Calculated properties

crystal & space group & case & functional & remark & result & experiment \\
\hline
trigonal Ca2Au6Sb(10-10) surface & P-3m1, #164 & 22.0 Å film & HSE & - & calculated VBM–CBM gap 0.00 eV & - \\
full-Heusler HfNi2Sn & Fm-3m & (110) surface, 11.0 Å film & r²SCAN & - & ⟨dNN⟩ 2.633 Å; film thickness t from the outermost nuclear positions 9.084 Å; minimum interatomic distance 2.579 Å & - \\
rhombohedral Rb2CdSnCl6(10-10) surface & R-3, #148 & 8.7 Å film & TASK & - & electron affinity 2.34 eV & - \\
Mg2HfGa5 & I4/mmm & (100) surface, 8.0 Å film & HSE & doubtful: it includes the strain energy of another functional's geometry & γ_surf 0.95 J m-2 & - \\
chalcopyrite AgGaSe2 & - & - & r²SCAN & - & calculated largest energy gap near the Fermi level 0.842 eV; calculated ε(lowest unoccupied) − ε(highest occupied) 0.842 eV & band gap = 1.7 eV (optical absorption edge) \\
orthorhombic CdZn3S3Se & Amm2, #38 & nitrogen incorporated on the sulfur sublattice (NS) (next to 4 Zn), 1 in 12 & r²SCAN & - & calculated largest energy gap near the Fermi level 1.542 eV; calculated ε(lowest unoccupied) − ε(highest occupied) 0.000 eV & - \\
orthorhombic Cu2GeSe3 & Imm2, #44 & - & rev-vdW-DF2 & - & near-Fermi-level density of states (DOS, window half-width ≈ 0.4 eV) 0.209 states/eV per atom & - \\
orthorhombic Ta2O5 & Pmmn, #59 & tin incorporated on the tantalum sublattice (SnTa), 12.5% Sn & r2SCAN+D3(BJ) & doubtful: the moment doesn't fit the electron count, so bands are partly filled on this k-mesh & total spin moment ms of the cell 0.750 μB; maximum spin magnetic moment on a single atom 0.103 μB & - \\
romarchite (SnO) & - & silver incorporated on the tin sublattice (AgSn), 1 in 16 & OFR2 & - & near-Fermi-level density of states (DOS, window half-width ≈ 0.4 eV) 0.101 states/eV per atom & - \\
tetragonal Sr2Zn3InAl4 & P-4m2, #115 & neutral indium antisite on the aluminum site (InAl) (site 2 of 3), 30-atom cell & r2SCAN+D3(BJ) & - & near-Fermi-level density of states (DOS, window half-width ≈ 0.4 eV) 0.297 states/eV per atom & - \\
orthorhombic Zn4CdS3Se2 & Immm, #71 & - & r²SCAN & - & ΔEf -0.60 eV/atom & - \\
orthorhombic InGa3AlP5 & Imm2, #44 & arsenic incorporated on the phosphorus sublattice (AsP) (site 3 of 5), 10% As & HSE & - & lattice parameter along the a axis 3.938 Å; lattice parameter b 3.934 Å; length of lattice vector c 27.96 Å; average bond length at the dopant site (4 nearest neighbors) 2.509 Å; change in cell volume per atom 1.092 % & - \\
cubic TiTaWMo & F-43m, #216 & rhenium incorporated on the molybdenum sublattice (ReMo), 1 in 8 & r²SCAN & - & lattice parameter along the a axis 6.380 Å; average bond length at the dopant site (8 nearest neighbors) 2.747 Å; change in cell volume per atom -0.304 % & - \\
cubic Mn2FeGa(110) surface & Fm-3m, #225 & 6.1 Å film & GGA-PBEsol & - & work function φ 4.65 eV & - \\
monoclinic GaSe & C2/m, #12 & two-dimensional structure, 2 layers & r2SCAN+D3(BJ) & - & IP 5.73 eV & GaSe (phase not stated): ionisation energy = 5.4 eV \\
monoclinic HfTiMo2N4(010) surface & C2/m, #12 & 5.8 Å film & DFT-LDA & doubtful: it includes the strain energy of another functional's geometry & γ_surf 2.52 J m-2 & - \\
monoclinic BaSr3Zn2 & C2/m, #12 & neutral hydrogen interstitial defect (H_{i}), 36-atom cell & HSE & - & near-Fermi-level density of states (DOS, window half-width ≈ 0.4 eV) 0.930 states/eV per atom & - \\
orthorhombic CdZn2SSe2 & C222, #21 & - & PET-OMat-S (machine-learned potential) & - & volume per atom 21.8 A^3/atom & - \\
CdZnSe2 & R3m & (11-20) surface, 8.3 Å film & r²SCAN & - & electron affinity 4.00 eV & - \\
CdGeO3 & C2/c & (001) surface, 10.5 Å film & PBEsol+D3(BJ) & - & electron affinity 5.19 eV & - \\
monoclinic BaAs3(110) surface & P21/c, #14 & 9.9 Å film & HSE & doubtful: it includes the strain energy of another functional's geometry & γ_surf 0.41 J m-2 & - \\
tetragonal VOF & P41212, #92 & - & WC & - & net spin moment 0.67 μB/atom & - \\
AlAs(110) surface & - & 12.1 Å film & r²SCAN & - & electron affinity 4.24 eV & AlAs (F-43m): electron affinity = 3.5 eV (approximate value) \\
HfTiSe3Te & P21/m & - & TASK & doubtful: the average over energy may be far from the value at the Fermi level itself, and can even change the other way & near-Fermi-level density of states (DOS, window half-width ≈ 0.4 eV) 0.276 states/eV per atom & - \\